Calculated properties

Formula & Space group & Case & Functional & Remark & Result & experimental value \\
\hline
AlN(0001) with 0.75 ML NH$_2$ + 0.25 ML NH$_3$ on the surface Al atoms & - & bis(cyclopentadienyl)ruthenium adsorbed, 1.00 nm² surface unit cell, gas-phase pressure of 10 Pa & transition-state theory on optB88-vdW//r²SCAN+rVV10 & not checked against measurements; the polar slab has an unscreened field & log10 of the equilibrium fractional coverage by the intact molecule, ignoring reactions (250 °C) -6.9 & - \\
one NO molecule on free-standing monolayer h-BN with a triangular nine-atom hole (six B and three N) whose 9 rim atoms each carry one H & - & - & RPBE-D3(0) on r²SCAN+rVV10 geometries & r2SCAN+rVV10 missed its lab check on the few such cases measured & adsorption energy (in its physisorption well on the way out, negative if bound) -0.230 eV; adsorption energy (in its physisorption well on the way in, negative if bound) -0.181 eV & - \\
gas-phase dissociative electron attachment e⁻ + NiCp2 → NiCp⁻ + Cp & - & - & PBE0-D3(BJ)//ωB97X-D3(BJ) & not checked against measurements; a ground state's spin is unsure & thermochemical threshold energy at 0 K 2.73 eV & - \\
Au grown pseudomorphically on Ir(100) & - & 3 ML & r²SCAN+rVV10 & - & work function 5.30 eV; shortest distance from the first layer to substrate Ir 2.88 Å; Bader charge per atom of the first layer -0.04 e; magnitude of the top layer's Hirshfeld spin moment per atom 0.00 μB; top layer's d-band centre relative to the Fermi level -3.72 eV & - \\
amorphous InGaZnO$_4$ & - & Zn atom (bonded to 4 O; 3.28 Å from the defect) at interstitial H (charge +1; as a hydroxyl; nearest metals Ga at 2.4 Å, Ga at 2.5 Å, In at 2.5 Å, In at 2.6 Å and Zn at 3.3 Å) & r2SCAN meta-GGA & not checked against measurements; a learned potential made the glass; without the cell's charged background, about 0.2 eV higher per unit of positive charge; with the core hole its sign may differ & initial-state Zn 1s binding-energy shift (relative to its element's mean in the defect-free film) 0.19 eV; initial-state Zn 1s binding-energy shift (relative to the same atom without the defect) 0.11 eV & - \\
TiAl & P4/mmm & P$_{i}$ diffusion & r²SCAN+rVV10 on rescaled r²SCAN geometries & not checked against measurements; run without spin, though r2SCAN would give the crystal moments & migration barrier for diffusion in three dimensions (without zero-point energy) 1.73 eV; migration barrier for diffusion in three dimensions (with zero-point energy from r2SCAN) 1.69 eV & - \\
amorphous Ga-Zn oxide (Ga:Zn = 2:1) & - & O atom (bonded to 3 Ga; 2.04 Å from the defect) at an O vacancy holding two H (charge +2; as one H on metal and a hydroxyl; the missing O was bonded to 3 Ga; nearest metals Ga at 1.6 Å, Ga at 2.0 Å, Ga at 2.3 Å, Zn at 3.1 Å and Ga at 3.2 Å) & r2SCAN meta-GGA & not checked against measurements; a learned potential made the glass; without the cell's charged background, about 0.2 eV higher per unit of positive charge; with the core hole its sign may differ & initial-state O 1s binding-energy shift (relative to its element's mean in the defect-free film) 0.86 eV; initial-state O 1s binding-energy shift (relative to the same atom without the defect) 0.45 eV & - \\
vacant O site near the interface of SiO$_2$ on 4H-SiC (0001) and (000-1) & - & interface 2, 4H-SiC (000-1) (C face)/amorphous SiO$_2$, d = 1.7 Å into the SiO$_2$, site bonded to 2 Si atoms & HISS & one site in one model; a metastable level in HSE06; the same calculation in HSE06 missed its lab check & transition level above valence band of 4H-SiC (+2/+1) 1.04 eV; transition level above valence band of 4H-SiC (+1/0) 1.19 eV & - \\
clean Ru(0001) surface & - & C atom (bonded to 3 H and Si; one of 2 alike) of intact adsorbed SiMe2(NMe2)2, 0.99 nm⁻² coverage & RPBE ΔSCF on r²SCAN+rVV10 geometries & not checked against measurements; the hole is probably overscreened in this small cell & core-level C 1s binding-energy shift (relative to C bonded to 3 H and Si in gaseous SiMe2(NMe2)2, after adding the adsorbate-free surface's work function) -0.20 eV & - \\
Ni$_2$Zn$_3$Si & Fd-3m & r²SCAN geometry & r2SCAN meta-GGA & - & mean Fermi velocity 6.39 ×10⁵ m/s & - \\
Y-doped layered hexagonal GaN (8.33% of cation sites, layers held flat) & - & film constrained in plane to the (0001) net of the wurtzite phase, equibiaxial strain +3%, alloy modeled by one Ga$_{44}$Y$_4$N$_{48}$ SQS & DFT (PBEsol) & not checked against measurements & energy relative to the wurtzite film 351.9 meV per formula unit & - \\
polar orthorhombic Hf$_{0.5}$Zr$_{0.5}$O$_2$ with Ce substituting for 6.25% of the cations & - & ε = +2% (biaxial), (001) film, Hf$_{15}$Zr$_{15}$Ce$_2$O$_{64}$ SQS supercell, uniform P reversal along the tetragonal-mediated path & DFT-LDA & not checked against measurements; the tetragonal structure is no minimum here, so the path may pass by others & energy of the reversed state relative to the start, with the dopants left in place 2.8 meV per formula unit; spontaneous polarization (half the charge switched along c) 47.9 μC/cm² & - \\
[Fe(H$_2$O)$_6$]²⁺(aq) ⇌ [Fe(OH)(H$_2$O)$_5$]⁺(aq) + H⁺(aq) & - & - & r²SCAN-D4/SMD//B3LYP-D4 with no outer waters and a literature proton hydration energy & the same calculation in ωB97M-V/SMD missed its lab check; the method's mean absolute error on like measurements is 4.0 log units & pKa at 25 °C 7.0 & - \\
gas-phase reaction ZrEt4 → ZrHEt3 + C2H4 & - & - & ωB97M-V & not checked against measurements; the saddle lies below the separated products & activation enthalpy at 298 K (one step) 88.9 kJ/mol; Gibbs energy of activation at 298 K and 1 bar (one step) 111 kJ/mol; Gibbs energy of activation at 500 K and 1 bar (one step) 120 kJ/mol; Gibbs energy of activation at 700 K and 1 bar (one step) 127 kJ/mol; activation entropy at 298 K and 1 bar (one step) -73 J/(mol K) & - \\
reaction of SiH(SiH$_3$)$_2$-SiH$_3$ with H$_2$O$_2$/HF in water (Si-Si bond oxidation, silicon cluster model) & - & 3 further explicit waters, etchant at 1 mol/L, its parts already together, an alternative to the lowest path found, one-step oxidation & ωB97M-V/SMD//B3LYP-D4 & this method missed its lab check & Gibbs energy barrier at 25 °C (largest rise from the reactants or any minimum reached first) 130.8 kJ/mol & - \\
bare NiAl(110) surface & - & C atom (bonded to O, and to Ni of the surface) of intact adsorbed CO, 1.08 nm⁻² coverage & r²SCAN+rVV10 & - & bond length C-O 1.15 Å; bond length C-Ni (to the surface) 1.75 Å; height above the adsorbate-free surface's top heavy atom 1.8 Å & - \\
*MoCl$_5$ → *MoCl$_4$ + *Cl on Mo(110) predosed with chlorine to 5.3 atoms nm⁻² & - & slab area 1.12 × 10⁻¹⁴ cm² per cell & harmonic transition-state theory on r²SCAN+rVV10//rev-vdW-DF2 & the same calculation in rev-vdW-DF2 missed its lab check on clean surfaces' barriers; the layer rearranges into a higher form than its reference, and a lower one may exist; it may split as it lands; the barrier may be too low, as DFT didn't follow the whole path & log10 of the forward rate constant in s⁻¹ (200 °C) 7.9; log10 of the forward rate constant in s⁻¹ (300 °C) 8.7; log10 of the forward rate constant in s⁻¹ (400 °C) 9.2; log10 of the backward rate constant in s⁻¹ (300 °C, per site at unit coverages) -1.7 & - \\
NH$_2$/NH-terminated amorphous Si$_3$N$_4$ (4.3 NH$_2$/nm², 4.3 NH/nm²) & - & reaction N-H* + HfCp(NMe2)3 → N-Hf(C5H5)(NMe2)2* + HNMe2 (HfCp(NMe2)3 = (cyclopentadienyl)tris(dimethylamido)hafnium) at a full inhibitor layer of 1,2,4-triazole (bound by triazole + NH2* → C2H2N3* + NH3; 3.4 per nm²), 1.16 nm² of surface per supercell & r²SCAN+rVV10 & an unconfirmed saddle; one patch of a glass that a learned potential made; the slab has a lower form & Bader charge of the reacting H atom at the transition state 0.51 e; Bader charge of the reacting Hf atom at the transition state 2.35 e & - \\
substitutional Cl on the O site in amorphous In-Ga-O (In:Ga = 1:1) & - & mean across sites & r2SCAN meta-GGA & a learned potential made the glass; not checked against measurements; the sites that gave a value needn't be typical & reaction energy of filling the O vacancy (negative if favourable) (from ½Cl2, charge 0 when empty and +1 when filled, Fermi level at the conduction band minimum) -2.11 eV & - \\
gas-phase reaction Zn(OtBu)2 + HF → ZnF(OtBu) + tBuOH & - & - & r²SCAN-D4//PBE0-D3(BJ) & not checked against measurements & reaction enthalpy at 298 K -29.1 kJ/mol & - \\
V_O near the a-HfO$_2$/1L-MoS$_2$ interface & - & within amorphous HfO$_2$ at 6.1 Å from interface 1, bonded neighbors of site: 3 Hf, E$_F$ − E$_V$(monolayer MoS$_2$) = 0, vs. molecular O$_2$ & HSE06+D3(BJ) & one site in one model; includes a wider rearrangement of the stack; not converged with the cell's size; a lower structure may be missing; not checked against measurements & formation energy (charge +2) 0.19 eV & - \\
Si$_4$O$_5$N$_2$ on (001) silicon & - & Si dangling bond (backed by three Si, a centre of the Pb family) near the interface, 0.9 Å into the Si from interface 1, total charge +1, reaction: Si-H → bare Si + H in a nearby bond & r2SCAN meta-GGA & one path at one site in one model; the products have a lower arrangement; only H's modes are counted; the same calculation in HSE06 missed its lab check & zero-point correction to the forward barrier (with hydrogen) -0.082 eV; zero-point correction to the forward barrier (with deuterium) -0.058 eV; zero-point correction to the reverse barrier (with hydrogen) -0.056 eV; zero-point correction to the reverse barrier (with deuterium) -0.039 eV; zero-point correction to the reaction energy (with hydrogen) -0.027 eV; zero-point correction to the reaction energy (with deuterium) -0.019 eV & - \\
an isolated pair of neutral Ne and Zn atoms & - & lowest electronic state found, head-on collision, by centre-of-mass energy & scalar-relativistic ωB97M-V & not checked against measurements & distance of closest approach (at 1000 eV) 0.4181 Å; distance of closest approach (at 3000 eV) 0.2742 Å & - \\
ScNiB4 & Pbam & axes c < a < b & r2SCAN meta-GGA & - & lattice constant a 5.775 Å; lattice constant b 11.200 Å; lattice constant c 3.236 Å & a = 5.785, b = 11.208, c = 3.274 Å (diffraction, on the paper's own axes) \\